Calculated properties

| formula | symmetry | system | functional | remark | result | experiment |
|---|---|---|---|---|---|---|
| InAl5P5Sb | Cm, #8 | point defect Ge_P (site 2 of 5), substituted fraction x = 1/15 | DFT (PBEsol) | doubtful | M_tot per cell 0.181 μ_B; largest local spin magnetic moment μ_spin 0.025 μ_B | - |
| W2Mo13 | P-1 | neutral W vacancy, 30-atom cell | HSE03 | - | DOS near EF (about ±0.4 eV) 0.524 states/eV per atom | - |
| palladium cobalt nickel germanide PdCo2NiGe2 | P3m1, #156 | - | DFT (PBEsol) | - | DOS near EF (about ±0.4 eV) 0.759 states/eV per atom; electron spin polarization in an energy window around EF -11.11 %; largest local spin magnetic moment μ_spin 0.292 μ_B | - |
| palladium germanide Pd5Ge | C2/m, #12 | point defect Pt_Pd (next to 2 Ge and 9 Pd), substituted fraction x = 1/30 | HSE06 hybrid DFT | - | DOS near EF (about ±0.4 eV) 0.395 states/eV per atom | - |
| RuIr2Co2 | P-3m1 | - | SevenNet-l3i5 (machine-learned potential) | - | Hill-averaged shear modulus GH 100.0 GPa; Hill Young's modulus EH 266.5 GPa; second-order elastic constant C11 493.4 GPa; second-order elastic constant C12 278.8 GPa; second-order elastic constant C13 131.6 GPa; second-order elastic constant C33 375.6 GPa | - |
| AgInTe2 | R3m | - | r2SCAN meta-GGA | - | a-axis length 4.617 Å; unit-cell parameter c 22.26 Å; density 5.794 g/cm³; mean NN distance 2.775 Å; mean interatomic distance between silver and its 4 nearest neighbouring atoms 2.775 Å | AgInTe2 (chalcopyrite, I-42d): density 6.12 g/cm³ (X-ray) |
| V3AsN | Cmcm | (110) surface, 8.8 Å film | HSE06 hybrid DFT | - | DOS near EF (about ±0.2 eV) 0.409 states/eV per atom | - |
| gallium aluminum nitride GaAl2N3 | C2/m, #12 | (100) surface plane, 12.3 Å thick film | HSEsol | - | theoretical min. direct gap 3.205 eV | GaAl2N3 (alloy, P63mc): band gap 4.87 eV (film, optical transmittance and reflectance) |
| Pd4Al intermetallic | P213, #198 | (001) surface plane, 6.6 Å thick film | HISS | - | E_vac − EF 4.6 eV | - |
| cesium silver vanadium sulfide Cs2AgVS4 | Fddd, #70 | point defect Sn_V, doped with 16.7% tin | HSE12s | doubtful: the k-mesh, or the interpolation on it, may be too coarse | theoretical maximum gap around the Fermi energy 2.405 eV | - |
| Tl3WO3F3 | R3, #146 | - | DFT-LDA | - | cell volume per atom 17 Å³ per atom | - |
| Co2Pd3Ni3 | Cm | - | N12 | - | DOS near EF (about ±0.4 eV) 1.331 states/eV per atom; electron spin polarization in an energy window around EF -63.11 %; largest local spin magnetic moment μ_spin 1.759 μ_B | - |
| osmium bromide OsBr4 | Cmmm, #65 | point defect Sb_Os, substituted fraction x = 1/6 | r²SCAN+rVV10 | - | ΔE_sub -1.4 eV | - |
| Mg3Pd12Ga intermetallic | P4/mmm, #123 | neutral point defect V_Pd (site 4 of 5), 32-atom cell, μi = μi(pure element) | r2SCAN meta-GGA | - | defect formation enthalpy ΔHf 1.2 eV | - |
| barium indium telluride BaIn2Te4 | P4/nbm, #125 | neutral point defect V_In (site 1 of 2), supercell size: 28 atoms | r2SCAN meta-GGA | - | M_tot per cell 1 μ_B; largest local spin magnetic moment μ_spin 0.204 μ_B | - |
| ZrTi3C2S2 | P3m1, #156 | (11-20) surface plane, 4.8 Å thick film | DFT (PBEsol) | - | DOS near EF (about ±0.2 eV) 0.484 states/eV per atom | - |
| Nb4CrN5 | I4/m | (110) surface, 9.7 Å film | r2SCAN meta-GGA | - | E_vac − EF 3.4 eV | - |
| niobium silicide Nb3Si2 | P4/mbm, #127 | point defect Zn_Nb (6-fold site), substituted fraction x = 1/18 | HISS | - | DOS near EF (about ±0.4 eV) 0.351 states/eV per atom | - |
| AgPtCu10 intermetallic | I4/mmm, #139 | - | DFT (PBEsol) | - | E_form 0.0 eV/atom | - |
| scandium bismuth telluride Sc3BiTe2 | I4/mmm, #139 | - | DFT-LDA | - | DOS near EF (about ±0.2 eV) 0.667 states/eV per atom | - |
| InAl5 intermetallic | P2/m, #10 | - | MACE-MPA-0 (machine-learned potential) | - | cell volume per atom 18 Å³ per atom | - |
| NbCoAl5 intermetallic | P4/mmm, #123 | point defect Ir_Co, substituted fraction x = 1/4 | HSE06 hybrid DFT | - | DOS near EF (about ±0.4 eV) 0.370 states/eV per atom | - |
| AgCuGa4 intermetallic | P4/mmm, #123 | (101) surface plane, 6.8 Å thick film | r²SCAN+rVV10 | doubtful: it includes the strain energy of another functional's geometry | specific surface energy 1.0 J/m2 | - |
| NaCuBrI | P3m1 | (11-20) surface, 8.7 Å film | HSE06 hybrid DFT | - | specific surface energy 0.1 J/m2 | - |